lambda-MnO2, biaxially strained by -2.25% in the (001) plane; LDA+U; largest atomic spin magnetic moment: 2.765 μ_B [measured: unstrained MnO2 (rutile, P42/mnm): ordered moment = 2.34 μB (for Mn, neutron scattering)]
Y2AuNiO6 (space group P21/c, no. 14); r2SCAN meta-GGA; largest atomic spin magnetic moment: 1.440 μ_B
La6Co12PdZn4 (space group Im-3m); GGA-PBE; largest atomic spin magnetic moment: 1.020 μ_B
cubic perovskite KNiF3, biaxially strained by -0.75% in the (001) plane; PBEsol+U (remark: not the ground state); largest atomic spin magnetic moment: 1.797 μ_B; strain-induced change in total energy: 0.816 meV per atom; avg. in-plane stress (+ = tension): -1.384 GPa [measured: unstrained KNiF3 (cubic, Pm-3m): ordered moment = 2.2 μB (for Ni, 4.2 K)]